First-principles data

| crystal | symmetry | system | functional | remark | computed Eg [eV] | experiment |
|---|---|---|---|---|---|---|
| Al3P2As | Imm2 | - | PBEsol | - | 1.34 | - |
| tetragonal ScGaAl2N4 | P4/mmm, no. 123 | - | r2SCAN | - | 1.23 | - |
| TiMoN2 | P4/mmm | - | HSE06 | - | 0.00 | - |
| orthorhombic molybdenum trioxide (MoO3) | Pnna, no. 52 | - | PBEsol | doubtful | 1.55 | MoO3 (α): band gap 3.0 eV (approximate, reported values vary from 2.7 to 3.2 eV) |
| tetragonal SrY2Ta2O9 | I4/mmm, no. 139 | at a pressure of 4 GPa | PBEsol | - | 2.04 | - |
| rhombohedral MgZnO2 | R3m, no. 160 | - | r2SCAN | - | 2.12 | Mg0.5Zn0.5O (alloy): band gap 4.5 eV (film) |
| monoclinic Pt4HfSi3 | Pm, no. 6 | - | revTPSS | - | 0.00 | - |
| tetragonal NbTiCSi | P4/mmm, no. 123 | at a pressure of 3 GPa | PBE | - | 0.00 | - |
| monoclinic SnSiO4 | P2_1/c, no. 14 | +2% strain along [100], no Poisson relaxation | LDA | - | 1.68 | - |
| tetragonal HfTiS4 | I-4m2, no. 119 | +0.5% equibiaxial strain in (100) | HSEsol | - | 0.47 | - |
| GaAlAsSb | R3m | at 1 GPa | PBE0@PBE | - | 1.54 | - |
| monoclinic KAu3S2 | C2/m, no. 12 | +1.5% axial strain in the [001] direction | revPBE+D3(BJ) | - | 1.28 | - |
| 1T-hafnium diselenide | - | at a pressure of 4 GPa | HSE06 | doubtful: the step to a band edge, which was taken from another method's bands, may not hold here | 0.49 | HfSe2 (CdI2-type layered hexagonal, P-3m1) at ambient pressure: band gap 1.22 eV (single crystal, 300 K, optical absorption) |
| Hf2Rh | I4/mcm | +2% biaxial strain in the (100) plane | r2SCAN | - | 0.00 | unstrained Hf2Rh (Ti2Ni type, Fd-3m): band gap 0 eV (a metal, no gap) |
| monoclinic Al4N3F3 | C2, no. 5 | -1% equibiaxial strain in (001) | PBEsol | - | 2.84 | - |
| trigonal Cd4Hg2SSe5 | P3m1, no. 156 | +1.6% (11-20) biaxial strain, out-of-plane dimension fixed | HSE06+D3(BJ) | - | 0.56 | - |
| ScNbSi2 | Pmc21 | -1.5% biaxial strain in the (001) plane, other dimensions held | PW91 | - | 0.00 | - |
| orthorhombic Pb2ZrHfO6 | Pmm2, no. 25 | - | HSE06@PBE | - | 3.23 | - |
| Mn2OS | R-3m | - | SCAN | - | 1.07 | - |
| monoclinic Sn2Ge2SSe3 | Pm, no. 6 | -3% equibiaxial strain in (001) | r2SCAN+rVV10 | doubtful: the gap is so narrow that the bands may be crossed or inverted | 0.09 | - |
| berndtite (tin disulfide) | P-3m1, no. 164 | applied [11-20]–[0001] shear of +1.5% | HSE06@PBE | doubtful: the k-points may have missed a band edge, or a crossing of bands | 2.06 | SnS2 (P-3m1): band gap 2.2 eV (n-type) |
| collapsed tetragonal Ca122 | I4/mmm, no. 139 | -0.8% equibiaxial strain in (110) | LDA (VWN) | - | 0.00 | - |
| triclinic Sn2Si4CGe5 | P1, no. 1 | applied [001]–[010] shear of +1.5% | r2SCAN | - | 0.00 | - |
| CsCl-type cesium bromide | - | at a pressure of 6 GPa | GW (G0W0 from LDA) | - | 6.60 | CsBr (CsCl type, Pm-3m) at ambient pressure: band gap 7.3 eV (mostly low-temperature values) |
| Sc3TiN4 | Pm-3m | -1.5% biaxial strain in the (110) plane | PBE | - | 0.00 | - |
| Bi2Sb4Te9 | - | 2D sheet, +1% equibiaxial in-plane strain | HSE06@PBE | - | 0.99 | - |
| trigonal PbZnSe2 | P3m1, no. 156 | - | LDA | - | 0.54 | - |
| monoclinic B2NAs | C2/m, no. 12 | - | vdW-DF-C09 | - | 0.00 | - |
| zinc-blende SiGe | F-43m | - | SCAN | - | 0.78 | Si0.5Ge0.5 (alloy, amorphous): optical gap 1.45 eV (film, hydrogenated a-Si,Ge:H, about 50 at.% Ge, glow discharge, Tauc plot) |
| InGaO3 | R3c | +0.8% uniaxial strain along [11-20] | HSE06@PBE | - | 3.31 | unstrained InGaO3 (β-Ga2O3 type, C2/m): band gap 3.3 eV (approximate) |
| rhombohedral PbSi4C2Ge3 | R3m, no. 160 | +2.4% equibiaxial strain in (0001) | GFN1-xTB (tight binding) | - | 0.00 | - |
| rhombohedral Bi2AlFeO6 | R3, no. 146 | -3% axial strain in the [0001] direction | HSEsol | not the ground state | 2.96 | - |